- CsCl-type RuZr: DFT (PBE) unit cell dimension a 3.270 Å, ρ 9.132 g cm⁻³, mean nearest-neighbour (NN) spacing 2.832 Å; vs expt.: a = 3.253 Å (diffraction)
- hexagonal lithium peroxide (space group #194): DFT (PBEsol) calculated energy band gap 2.1 eV; vs expt.: optical gap = 3.0 eV (powder, 295 K, UV/Vis diffuse reflectance)
- lithium phosphate (space group #62): mBJ conduction-band effective mass 0.69 m_e
- strontium peroxide (space group #139): GLLB-SC (remark: doubtful) directional harmonic mean hole mass ⟨1/m<sub>h</sub>*⟩⁻¹ 3.345 m_e
- Co<sub>4</sub>NbTi (space group #166): PET-OMat-S (machine-learned potential) lowest zone-center optical phonon frequency (negative if imaginary) 38.76 cm⁻¹
- NbTaHf<sub>2</sub>C<sub>4</sub> (space group #74), Imma atomic arrangement with 62% mixed pairs: PET-MAD-S 1.6 (machine-learned potential) E<sub>f</sub> -0.9 eV atom⁻¹
- VTaSe<sub>5</sub> (space group #107): DFT (PBEsol) magnetization M 0.0 μB per atom
- Co3Pt3Cu2 (space group R3m): MACE-MPA-0 (machine-learned potential) atomic volume 13 Å^3/atom
- Ge4S2SeTe (space group Pm): rev-vdW-DF2 directional harmonic mean hole mass ⟨1/m<sub>h</sub>*⟩⁻¹ 0.595 m_e
- HgCd<sub>3</sub>STe<sub>3</sub> (space group #156): PET-OMat-S (machine-learned potential) atomic volume 34 Å^3/atom
- Pt4PbBi2Sb (space group Pmm2), +1.5% biaxial strain in the (001) plane: DFT (PBE) unit cell dimension a 4.430 Å, length of lattice vector b 5.650 Å, c-axis length 7.438 Å, ρ 13.62 g cm⁻³, mean nearest-neighbour (NN) spacing 2.831 Å, shortest Pb–neighbor distance in the first coordination shell 2.916 Å
- ZrGe2SiO8 (space group P3m1): DFT (r2SCAN) (remark: doubtful: it includes the strain energy of another functional's geometry) E<sub>f</sub> -2.4 eV atom⁻¹
- WSnS4, sheet: DFT (LDA) work function Φ 6.2 eV
- GaInS<sub>2</sub> (space group #186), lattice parameters set to InGaSe<sub>2</sub> values: HSE06@PBE calculated E<sub>g</sub>^dir 1.173 eV
- Mn<sub>2</sub>Na<sub>2</sub>Ge<sub>2</sub>O<sub>7</sub> (space group #162): PBE+U unit cell dimension a 5.324 Å, c-axis length 6.836 Å
- Co<sub>3</sub>PtSi<sub>4</sub> (space group #38), +1.12% shear, axes [100] and [001]: DFT (PBEsol) magnetization M 0.2 μB per atom